In experiments on IrSb3 (Im-3), a = 9.249 Å (CoAs3 type (skutterudite)). We ran HSEsol on skutterudite iridium triantimonide and found that its unit-cell parameter a is 9.205 angstrom.

When K4Nb2S11 (Pca21) is measured, a = 13.107, b = 7.471, c = 17.966 Å (293 K, diffraction, on the paper's own axes). We ran GGA-PBE on orthorhombic K$_4$Nb$_2$S$_{11}$ (Pca2$_1$, no. 29) and found that its unit-cell parameter a is 13.540 angstrom, its unit-cell edge length b is 7.573 angstrom and its lattice constant c is 18.413 angstrom.

In the lab, Sn2P2Se6 (P21/c) shows a = 6.81, b = 7.679, c = 11.706 Å (diffraction structure determination, on the paper's own axes). We ran vdW-DF3-opt2 on monoclinic tin selenohypodiphosphate (P2$_1$/c, no. 14) and found that its unit-cell parameter a is 6.909 angstrom, its unit-cell edge length b is 7.641 angstrom, its lattice constant c is 11.620 angstrom and its lattice parameter β is 124.61 °.

In experiments on Sc2O3 (Ia-3), a = 9.845 Å (cubic). We ran r²SCAN on cubic Sc2O3 (Ia-3) and found that its unit-cell parameter a is 9.836 angstrom.

Experiment gives CrSb2 (Pnnm) a = 6.034, b = 6.866, c = 3.266 Å (polycrystal, X-ray diffraction, on the paper's own axes). When marcasite-type chromium diantimonide is calculated with DFT-LDA, the unit-cell parameter a is 5.900 angstrom, the unit-cell edge length b is 6.712 angstrom and the lattice constant c is 3.208 angstrom.

In experiments on Pb4Ga4GeS12 (P-421c), a = 12.673, c = 6.128 Å (293 K, diffraction). We ran revTPSS on tetragonal Pb$_4$Ga$_4$GeS$_{12}$ (P$\bar{4}$2$_1$c, no. 114) and found that its unit-cell parameter a is 12.779 angstrom and its lattice constant c is 6.098 angstrom.

In experiments on Bi2Fe4O9 (Pbam), a = 7.905, b = 8.428, c = 6.005 Å (diffraction, on the paper's own axes). We ran r2SCANh on mullite-type Bi$_2$Fe$_4$O$_9$ and found that its unit-cell parameter a is 8.021 angstrom, its unit-cell edge length b is 8.420 angstrom and its lattice constant c is 5.997 angstrom.

When Bi12GeO20 (I23) is measured, a = 10.146 Å (single crystal). We ran revPBE on sillenite Bi$_{12}$GeO$_{20}$ and found that its unit-cell parameter a is 10.462 angstrom.

When CaB3O3(OH)5·4H2O (P21/c) is calculated with LAK, the unit-cell parameter a is 8.288 angstrom, the unit-cell edge length b is 12.089 angstrom, the lattice constant c is 10.560 angstrom and the lattice parameter β is 114.16 °.

In the lab, RuGa (Pm-3m) shows a = 3.01 Å (CsCl type). When B2 RuGa is calculated with HSE06+D3, the unit-cell parameter a is 2.957 angstrom.

When Na2SiO3 (Cmc21) is measured, a = 10.43, b = 6.02, c = 4.81 Å (diffraction, on the paper's own axes). When orthorhombic sodium metasilicate (Cmc2$_1$, no. 36) is calculated with rVV10, the unit-cell parameter a is 10.568 angstrom, the unit-cell edge length b is 6.102 angstrom and the lattice constant c is 4.847 angstrom.

In experiments on FePt3 (Pm-3m), a = 3.866 Å (X-ray powder diffraction). When L12 FePt3 (Pm-3m) is calculated with r2SCAN+D3, the unit-cell parameter a is 3.867 angstrom.

In experiments on KI (Fm-3m), a = 7.07 Å. When NaCl-type potassium iodide is calculated with HSE, the unit-cell parameter a is 7.147 angstrom.

When Na2Ti2Sb2O (I4/mmm) is measured, a = 4.144, c = 16.561 Å (anti-K2NiF4 type). We ran GGA-PBEsol on tetragonal Na$_2$Ti$_2$Sb$_2$O (I4/mmm, no. 139) and found that its unit-cell parameter a is 4.088 angstrom and its lattice constant c is 16.700 angstrom.

In the lab, AgNbO3 (Pbcm) shows a = 5.547, b = 5.604, c = 15.642 Å (polycrystal, 295 K, on the paper's own axes). We ran revTPSS on orthorhombic perovskite silver niobate (Pbcm, no. 57) and found that its unit-cell parameter a is 5.561 angstrom, its unit-cell edge length b is 5.623 angstrom and its lattice constant c is 15.620 angstrom.

Experiment gives Zr5Ge3 (P63/mcm) a = 7.99, c = 5.59 Å (D8_8). When Zr5Ge3 (P63/mcm) is calculated with GGA-PBE, the unit-cell parameter a is 8.101 angstrom and the lattice constant c is 5.627 angstrom.

As measured, Ni3S4 (Fd-3m) has a = 9.48 Å. When spinel trinickel tetrasulfide is calculated with vdW-DF2, the unit-cell parameter a is 9.785 angstrom.

We ran GGA-PBE on monoclinic K$_3$Nb$_2$AsSe$_{11}$ (Cc, no. 9) and found that its unit-cell parameter a is 15.255 angstrom, its unit-cell edge length b is 13.465 angstrom, its lattice constant c is 10.068 angstrom and its lattice parameter β is 99.25 °.

As measured, CuAl2O4 (Fd-3m) has a = 8.079 Å (spinel, single crystal, synthetic, single-crystal XRD). When cubic copper aluminate (Fd$\bar{3}$m, no. 227) is calculated with SCAN, the unit-cell parameter a is 8.062 angstrom.

As measured, Tl3AsS4 (Pnma) has a = 8.894, b = 10.855, c = 9.079 Å (diffraction, on the paper's own axes). We ran r²SCAN on Tl3AsS4 (Pnma) and found that its unit-cell parameter a is 9.052 angstrom, its unit-cell edge length b is 10.965 angstrom and its lattice constant c is 9.199 angstrom.

In the lab, K2SO4 (Pnma) shows a = 5.77 Å (oP28, on the paper's own axes). We ran MS2 on β-potassium sulfate and found that its unit-cell parameter a is 7.473 angstrom, its unit-cell edge length b is 5.759 angstrom and its lattice constant c is 10.073 angstrom.

In experiments on PdPb2 (I4/mcm), a = 6.849, c = 5.833 Å (CuAl2 type, X-ray diffraction). We ran B3LYP on tetragonal PdPb$_2$ (I4/mcm, no. 140) and found that its unit-cell parameter a is 7.025 angstrom and its lattice constant c is 6.144 angstrom.

Experiment gives CeS (Fm-3m) a = 5.779 Å (NaCl type, 298 K). We ran optB88-vdW on cubic cerium monosulfide (Fm$\bar{3}$m, no. 225) and found that its unit-cell parameter a is 5.721 angstrom.

When EuO (Fm-3m) is measured, a = 5.14 Å (fcc). We ran BLYP on rock-salt europium monoxide and found that its unit-cell parameter a is 5.143 angstrom.